DFT results

We ran revPBE on In3Na5O4 in Pmm2 and found that its calculated band gap is 0.00 eV. When BaSrZrTiO6 in Pmm2 (+3% biaxial strain in the (001) plane) is calculated with r2SCAN meta-GGA (remark: doubtful), the harmonic mean of the directional hole effective masses is 1.570 mₑ. We ran DFT (PBE) on Tl2In2IClBr2 in #99 (uniaxially strained by -1.2% along [110]) and found that its average lateral strain is 0.288 %. We ran HSE06@PBE on SrCa3Zn2N4 in #38 (ε_biax = -0.75% in the (001) plane) and found that its calculated direct gap E_g,dir is 1.799 eV. We ran MACE-MPA-0+D3(BJ) (machine-learned potential) on Cd2HgS3 in #44 and found that its lowest q = 0 optical phonon frequency ν_opt (minus sign if imaginary) is 29.22 cm^-1. We ran r2SCAN meta-GGA on CuAlGaSe4 in #82 and found that its density of states within about 0.2 eV of the Fermi energy is 0.780 states/eV per atom. We ran SevenNet-l3i5 (machine-learned potential) on ordered Sn0.75Si0.25 in #156 and found that its E_f is 0.12 eV per atom. When W4Ti in #87 is calculated with PET-OMAD-S (machine-learned potential), the lowest q = 0 optical phonon frequency ν_opt (minus sign if imaginary) is 145.9 cm^-1. We ran DFT (PBEsol) on MgCdSn2As4 in #82 (at the lattice parameters of MgCdSn2P4) and found that its mean nearest-neighbor separation is 2.514 angstrom and its average As-site bond length (4 nearest neighbors) is 2.531 angstrom. When LiTaF3 in #148 is calculated with r2SCANh, the calculated band gap is 0.56 eV. When Si4Sb3Br3 in P21/m is calculated with rev-vdW-DF2, the mean distance between the Si site and its first-shell neighbors is 2.774 angstrom. We ran DFT (PBE) on ordered Sn0.2Si0.8C in #119 (applied [110]–[001] shear of +1.12%) and found that its energy relative to the unstrained structure is 0.858 meV/atom and its σ_shear is 2.128 GPa. When rocksalt BaTe in #225 (uniaxially strained by +1.2% along [001]) is calculated with PET-OMat-S (machine-learned potential), the energy relative to the unstrained structure is 1.180 meV/atom and the stress along the uniaxial loading direction (positive for tension) is 0.692 GPa. When CdSiSe2 in #187 (uniaxially strained by -1% along [0001]) is calculated with DFT-LDA, the V/N is 24.8 A^3/atom. When LaLuNb2O8 in #5 is calculated with DFT-LDA, the electron effective mass m* is 1.35 mₑ. When murdochite-type Ni6MnO8 (uniaxially strained by -1% along [110]) is calculated with DFT (PBE) (remark: not the ground state), the density of states within about 0.4 eV of the Fermi energy is 0.484 states/eV per atom, the spin polarization near the Fermi level is -13.06 %, the largest on-site spin moment is 2.736 Bohr magnetons, the energy relative to the unstrained structure is 0.474 meV/atom and the stress along the uniaxial loading direction (positive for tension) is -1.354 GPa. When SnGe7 in R3m (+1.5% biaxial strain in the (0001) plane) is calculated with DFT (PBEsol), the strain component in the direction normal to (0001) is -0.683 %. We ran DFT-LDA on MnFe4B2P in I4/mcm (-3% biaxial strain in the (100) plane) and found that its net spin moment is 0.65 μB/atom. Measurements on unstrained MnFe4B2P (alloy, tetragonal Cr5B3 type, I4/mcm) find a saturation moment per atom of 0.9387 μB (5 K, SQUID magnetometry). We ran DFT (PBEsol) on Ag3Zn3Sn2 in #6 (ε_biax = +1% in the (010) plane) and found that its density of states within about 0.2 eV of the Fermi energy is 0.288 states/eV per atom, its energy relative to the unstrained structure is 0.854 meV/atom and its average in-plane stress (σ_xx + σ_yy)/2 (tensile > 0) is 0.893 GPa. When VWSi4 in #12 (uniaxially strained by +2% along [010]) is calculated with SevenNet-0 (machine-learned potential), the energy relative to the unstrained structure is 2.645 meV/atom and the stress along the uniaxial loading direction (positive for tension) is 3.158 GPa. When Y2GeO5 in #15 (ε_biax = +1.2% in the (100) plane) is calculated with DFT (PBEsol), the V/N is 14.1 A^3/atom. Measurements on unstrained Y2GeO5 (C2/c) find a volume of 14.09 Å³/atom (300 K, diffraction). We ran DFT (PBEsol) on Ba2OsH6 in #225 and found that its mass density is 6.109 g cm⁻³, its mean nearest-neighbor separation is 1.980 angstrom, its cell length a is 8.000 angstrom and its average Ba-site bond length (12 nearest neighbors) is 2.841 angstrom. When SbNbO4 in Cmmm (at 12 GPa) is calculated with DFT (PBEsol) (remark: doubtful; without LO-TO splitting), the ω_max(Γ) is 681 cm^-1. When W4GaS8 in #216 (ε_biax = -0.75% in the (001) plane) is calculated with DFT (PBEsol) (remark: doubtful: the average over energy may be far from the value at the Fermi level itself, and can even change the other way), the density of states within about 0.4 eV of the Fermi energy is 0.372 states/eV per atom. We ran DFT (PBE) on Au4SnSb in #146 and found that its density of states within about 0.2 eV of the Fermi energy is 0.386 states/eV per atom. When MnCoNi2 in #47 (+1% uniaxial deformation along [001], cell otherwise fixed) is calculated with DFT (PBEsol), the mean nearest-neighbor separation is 2.450 angstrom, the minimum first-shell distance around Co is 2.462 angstrom and the longest Co bond length in the first coordination shell is 2.495 angstrom. When HfSiCSn in #156 is calculated with PET-OMat-S (machine-learned potential) (remark: doubtful: the cell's symmetry or starting geometry may have kept it from a lower structure), the V/N is 18.9 A^3/atom. When Li2MgIn in Fm-3m is calculated with DFT (PBEsol), the density of states within about 0.2 eV of the Fermi energy is 0.302 states/eV per atom, the average Fermi velocity is 10.01 10⁵ m/s, the directionally averaged bare plasma frequency is 6.627 eV and the orientation-averaged ρλ product is 11.32 10⁻¹⁶ Ω m². When wurtzite MgTe (+2.4% uniaxial deformation along [0001], cell otherwise fixed) is calculated with HSE06@PBE, the calculated direct gap E_g,dir is 2.965 eV. Measurements on unstrained MgTe (β, wurtzite, P63mc) find a band gap of 3.49 eV (direct). When CuScPCl in R3m is calculated with PBE+D3(BJ), the mass density is 3.444 g cm⁻³, the mean nearest-neighbor separation is 2.371 angstrom, the cell length a is 3.775 angstrom, the length of lattice vector c is 20.50 angstrom and the average P-site bond length (4 nearest neighbors) is 2.290 angstrom. We ran r2SCAN meta-GGA on ZrAu2 in #139 and found that its V/N is 18.7 A^3/atom. We ran DFT (PBE) on Al3As2Sb in I-4m2 (+2% biaxial strain in the (001) plane) and found that its V/N is 26.1 A^3/atom.